## TiAl [P-6m2], (11-20) surface, 4.3 Å film
DFT (PBEsol) results
work function φ: 3.83 eV

## GaBP2 [R3m], (11-20) surface, 5.3 Å film
DFT-LDA results
work function φ: 5.40 eV

## Co2Fe, (0001) slab, film thickness ~12 Å, {111}-oriented with respect to the parent cubic axes, Pt in place of the outermost Co
DFT-LDA results
work function φ: 5.42 eV

## tetragonal NiRuSi4 [P4/mmm, #123], (101) facet, film 9.5 angstroms in thickness
DFT (PBE) results
work function φ: 5.11 eV

## rhombohedral Mo2N [R-3m, #166], (10-11) facet, film 9.8 angstroms in thickness
DFT (PBEsol) results
work function φ: 4.05 eV
experiment: Mo2N (phase not stated): work function 5.33 eV

## orthorhombic MoB4 [Immm, #71], (110) facet, film 10.1 angstroms in thickness
DFT (PBEsol) results
work function φ: 5.13 eV

## tetragonal SnCuO2 [P4mm, #99], two-dimensional crystal, 3-layer-thick film
PBE+D3 results
remark: doubtful
work function φ: 5.02 eV

## hexagonal Sn2CuNi3 [P-6m2, #187], (11-20) facet, film 8.6 angstroms in thickness
DFT (PBE) results
work function φ: 4.45 eV

## tetragonal SnCuAg [I4/mmm, #139], (100) facet, film 8.2 angstroms in thickness
DFT (PBEsol) results
work function φ: 4.41 eV

## Sn2S2SeTe, two-dimensional crystal
DFT (PBE) results
remark: doubtful
work function φ: 5.05 eV

## Heusler FeCo2Ge [Fm-3m, #225], (110) facet, film 8.0 angstroms in thickness
DFT (PBEsol) results
work function φ: 4.82 eV

## rutile MoO2 [P42/mnm], (100) surface, 7.0 Å film
DFT (PBE) results
work function φ: 4.69 eV
experiment: MoO2 (P21/c): work function 5.9 eV (photoemission spectroscopy)

## L11 NiCu [R-3m], (11-20) surface, 7.4 Å film
optB88-vdW results
work function φ: 4.38 eV

## tetragonal AuNa2 [I4/mcm, #140], (101) facet, film 10.9 angstroms in thickness
DFT (PBEsol) results
work function φ: 2.87 eV

## hexagonal Cu2InSb [P-6m2, #187], (11-20) facet, film 6.3 angstroms in thickness
DFT (PBE) results
work function φ: 4.51 eV

## IrInBi [F-43m], (110) surface, 4.6 Å film
PW91 results
work function φ: 4.21 eV

## tetragonal CoCuLaGe2 [I-4m2, #119], (100) facet, film 4.1 angstroms in thickness
DFT (PBEsol) results
work function φ: 3.82 eV

## Mo, (110) facet, film 8.9 angstroms in thickness
r2SCAN meta-GGA results
work function φ: 4.66 eV
experiment: work function 4.95 eV ((110) face)

## rhombohedral CoPtO2 [R-3m, #166], (11-20) facet, film 7.0 angstroms in thickness
DFT (PBEsol) results
work function φ: 4.62 eV

## B2 AlNi, (110) facet, film 6.1 angstroms in thickness
DFT (PBE) results
work function φ: 4.55 eV
experiment: work function 4.81 eV (CsCl structure (B2), (110) face, photoemission low-energy cutoff)

## TaWO4 [Cmmm], (010) surface, 7.1 Å film
DFT-LDA results
work function φ: 5.56 eV

## Ti3CoPd2Ge3 [Amm2], (010) surface, 17.2 Å film
r2SCAN meta-GGA results
work function φ: 3.86 eV

## CuIn2 [C2/m], (010) surface, 6.9 Å film
DFT (PBEsol) results
work function φ: 4.32 eV

## CoAl, (110) film, about 8 Å thick, with Ge for the outermost Al
RPBE results
work function φ: 4.69 eV